First-principles data

Q: What does PET-OMat-S (machine-learned potential) give for Hf2ZrCN2 (I4mm) (remark: without LO-TO splitting)?
A: The highest phonon wavenumber at q = 0 (without LO–TO splitting) is 568 1/cm.

Task: estimate the SOGGA result for Ga3RuCa2 (R-3m).
Answer: volume 18.4 Å³ per atom

Q: What does HISS give for C4O6 (P21/c) (at 4 GPa)?
A: The calculated band gap is 5.94 eV.

Task: estimate the r²SCAN+rVV10 result for MoHfSe2Te2 (P-6m2) (cell parameters taken from TiMoSe2Te2) (remark: without LO-TO splitting).
Answer: highest phonon wavenumber at q = 0 (without LO–TO splitting) 329 1/cm

Task: estimate the optB88-vdW result for PtNiTe4 (C2/m).
Answer: DOS within ~0.2 eV of E_F 0.526 states/eV per atom, Voigt–Reuss–Hill shear modulus 24.34 GPa, VRH Young's modulus 62.48 GPa and Hill-averaged Poisson ratio 0.283

Q: What does DFT (PBEsol) give for MgSrSe2 (R-3m) (ε_biax = +1% in the (0001) plane)?
A: The energy relative to the unstrained structure is 1.424 meV/atom and the average of the two in-plane principal stresses (tension taken as positive) is 0.949 GPa.

Q: What does r2SCAN meta-GGA give for Ru2Ni (P-3m1) (+2.4% biaxial strain in the (0001) plane, other dimensions held)?
A: The room-temperature resistivity is 22.6 uOhm cm.

Experiment gives NbGe2 (P6422) an electron–phonon coupling constant of 0.51 (single crystal, by McMillan's formula, inverted McMillan equation).
Task: estimate the DFT (PBEsol) result for NbGe2 (Fddd).
Answer: lowest ω_opt(Γ) (< 0 if imaginary) 99.90 1/cm, λ_ep 0.573 and electron mean free path (EMFP) at room temperature 4.667 nm

Q: What does BEEF-vdW give for Y2Ba2O5 (C2/m) (-4.5% [100] uniaxial strain)?
A: The volume is 17.5 Å³ per atom.

Q: What does PET-OMat-S (machine-learned potential) give for Rh3Ta4 (P6/mmm)?
A: The Voigt–Reuss–Hill shear modulus is 109.0 GPa, the VRH Young's modulus is 281.1 GPa, the elastic constant C11 is 421.2 GPa, the elastic constant C12 is 149.0 GPa, the elastic constant C13 is 87.23 GPa and the elastic constant C33 is 507.8 GPa.

Q: What does TM give for AlCdInSc (Pmmm)?
A: The DOS within ~0.2 eV of E_F is 0.339 states/eV per atom.

Task: estimate the r²SCAN+rVV10 result for FeRh4 (I4/m) (remark: not the ground state).
Answer: net spin moment 0.83 μ_B/atom

Task: estimate the r2SCAN meta-GGA result for IrSrF6 (R-3) (remark: doubtful: it relaxed to a cell whose proportions differ from the given one's by over 8%).
Answer: lowest ω_opt(Γ) (< 0 if imaginary) 92.64 1/cm

Task: estimate the r²SCAN+D3(BJ) result for Al4Se3S3 (Cm) (remark: doubtful).
Answer: m_e* 0.41 m_0

In the lab, SnS2 (R-3m) shows a = 3.64, c = 53 Å (rhombohedral R-3m). In the lab, SnS2 (α) shows a density of 4.5 g/cm³.
Q: What does r²SCAN+D3(BJ) give for SnS2 (R-3m)?
A: The lattice constant a is 3.659 angstrom, the unit-cell edge length c is 53.60 angstrom, the theoretical density is 4.396 g/cm³, the average nearest-neighbor distance is 2.569 angstrom, the minimum first-shell distance around S is 2.569 angstrom and the longest S–X distance (X = first-shell neighbor) is 2.569 angstrom.

Q: What does r2SCAN meta-GGA give for ZnMgTlBO3Br2 (R3)?
A: The calculated lowest direct bandgap is 4.571 eV.